monoclinic Ta29AsN50 (Cm) was studied in DFT (r2SCAN), where its ΔE_f equals -1.18 eV/atom. triclinic Lu2Mn3O6 (P-1) was studied in DFT (r2SCAN), where its ΔE_f equals -2.68 eV/atom. Within r2SCAN+rVV10, Li3Zr2Ir4Te12 (Pm) is found to have a ΔE_f of -0.68 eV/atom. Within DFT (r2SCAN), ZnMn2O3 (C2/m) is found to have a ΔE_f of -1.75 eV/atom. RuAlSb (Cmce) was studied in r2SCAN+rVV10, where its ΔE_f equals -0.23 eV/atom. ScTa4C5 (I4/m) was studied in DFT (r2SCAN), where its ΔE_f equals -0.79 eV/atom. tetragonal Ba4Cu2OSe2F4 (P-4m2) was studied in DFT (r2SCAN), where its ΔE_f equals -2.73 eV/atom. RbSi11P3 (P2/m) was studied in r2SCAN+rVV10, where its ΔE_f equals -0.14 eV/atom. orthorhombic CsZnScSeS2 (Cmc2_1) was studied in hybrid DFT (HSE06), where its ΔE_f equals -1.58 eV/atom. Within DFT-PBEsol, tetragonal Ag15ZnSiP15N32 (I-4) is found to have a ΔE_f of -0.18 eV/atom. rhombohedral YZnAsO (R-3m) was studied in hybrid DFT (HSE06), where its ΔE_f equals -1.95 eV/atom. KBa12Sr3Ir8Ta8O48 (F-43m) was studied in DFT (r2SCAN), where its ΔE_f equals -2.64 eV/atom. monoclinic Sc6Se5S (C2/m) was studied in DFT (r2SCAN), where its ΔE_f equals -1.88 eV/atom. tetragonal NaMn3Ir2As (P4/nmm) was studied in DFT (r2SCAN), where its ΔE_f equals -0.52 eV/atom. Within r2SCAN+rVV10, cubic RhBi2 (Pa-3) is found to have a ΔE_f of -0.12 eV/atom. SrPdC4 (P6/mmm) was studied in DFT (r2SCAN), where its ΔE_f equals -0.18 eV/atom. Mg2Cu (Fddd) was studied in DFT (r2SCAN), where its ΔE_f equals -0.10 eV/atom. As measured, it has a formation enthalpy of -26.4 kJ/mol (powder, solution calorimetry in liquid tin). Within r2SCAN+U, HoMn2O4 (P2/m) is found to have a ΔE_f of -2.73 eV/atom. Within DFT (r2SCAN), CaSnAs2 (Fdd2) (no spin) is found to have a ΔE_f of -0.66 eV/atom. Within DFT (r2SCAN), monoclinic NaAsS2 (C2/c) is found to have a ΔE_f of -0.70 eV/atom. Within DFT (r2SCAN), ZnGe2S3 (Imm2) is found to have a ΔE_f of -0.43 eV/atom. Within DFT (r2SCAN), Sc4As3Se (P-3m1) is found to have a ΔE_f of -1.64 eV/atom. monoclinic Cu8Mo3SO19F (Pm) was studied in hybrid DFT (HSE06), where its ΔE_f equals -1.24 eV/atom. Within r2SCAN+rVV10, KWS3 (P-1) (no spin) is found to have a ΔE_f of -0.97 eV/atom. orthorhombic Ti7In2Ga2B8 (Pmn2_1) was studied in DFT (r2SCAN), where its ΔE_f equals -0.82 eV/atom. tetragonal CaCuN (P4_2/mmc) was studied in DFT (r2SCAN), where its ΔE_f equals -0.66 eV/atom. Within DFT (r2SCAN), tetragonal Sc10GeN9 (P4mm) (no spin) is found to have a ΔE_f of -1.86 eV/atom. Within r2SCAN+rVV10, Cs2Rb2Hf5O12 (P-3) is found to have a ΔE_f of -3.18 eV/atom. Within DFT (r2SCAN), monoclinic Mn4CoBi4 (C2/m) is found to have a ΔE_f of 0.01 eV/atom. tetragonal CrFeCo4Si2 (P4/mmm) was studied in DFT (r2SCAN), where its ΔE_f equals -0.38 eV/atom. Within r2SCAN+rVV10, CuBS2 (Pmc21) is found to have a ΔE_f of -0.42 eV/atom. Within DFT (r2SCAN), trigonal Sc4Nb2C5 (P-3m1) is found to have a ΔE_f of -0.66 eV/atom.